Calculated properties

compound  space group  case  theory  calculated band gap Eg [eV]  measured
orthorhombic MgSiN2  -  -1% equibiaxial strain in (100)  HSE06@PBE  5.6  unstrained MgSiN2 (wurtzite-type superstructure, orthorhombic, Pna21): band gap = 5.6 eV (powder, X-ray absorption and emission spectroscopy)
WHfS4  P-3m1, no. 164  at the lattice parameters of WMoS4  r2SCAN  0.0  -
Hf2Ta3C5  R-3m  +1% uniaxial strain along [1-100], other dimensions held  PBEsol  0.0  -
SiO2  Ima2, no. 46  under biaxial strain of +1.6% in the (001) plane, other dimensions fixed  PBEsol  5.6  unstrained SiO2 (phase not stated): band gap = 9.0 eV (indirect)
TlInBi2F8  Cm, no. 8  uniaxial strain ε = +1% along [100]  PBE  3.3  -
CoPd2Ni  P4/mmm, no. 123  +1.5% equibiaxial strain in (110)  PBE  0.0  -
ordered K1.5Li0.5O  Pn-3m, no. 224  pressure: 16 GPa  HSE06  3.8  -
GeSi2  P3m1, no. 156  -  GW (G0W0@PBE)  1.0  -
Pd4PbSi  Pmmn  -  AM05  0.0  -
InAlPAs  R3m, no. 160  -  GW (G0W0@PBE)  2.0  -
Nb3Si  Pm-3n, no. 223  at the lattice parameters of Mo3Si  PBEsol  0.0  unstrained Nb3Si (Pm-3n): band gap = 0 eV (a metal, no gap)
B2NSb  P-6m2, no. 187  -  HSEsol  0.0  -
BiSbTe3  -  sheet, ε_biax = +0.75% in plane  HSE06@PBE  1.2  -
Zr3GeO8  Immm, no. 71  uniaxial strain ε = -2% along [010]  PBE  2.1  -
ZrTiNbN3  P3m1, no. 156  +3.6% shear deformation between [11-20] and [0001]  PBEsol  0.0  -
Zr2HfSnTe8  -  sheet  PBEsol  0.0  -
TiTa2NbC4  P2/m  +1.6% uniaxial strain along [010]  LDA  0.0  -
TaMoIr3Co3  Pm, no. 6  -  optB88-vdW  0.0  -
SrCaTi2O6  Cmmm, no. 65  -  PBE+U  2.3  -
Sn2GeSeTe2  P3m1, no. 156  -  HSE06  0.6  -
InGaPAs  P-4m2, no. 115  -  PBE0@PBE  1.8  -
W3MoSe6Te2  Pmm2, no. 25  +1.8% shear deformation between [010] and [001]  GW (G0W0@PBE)  1.1  -
YScGaN3  Cm  -  vdW-DF-cx  0.7  -
gamma-ZrH  P42/mmc  -  revTPSS  0.0  -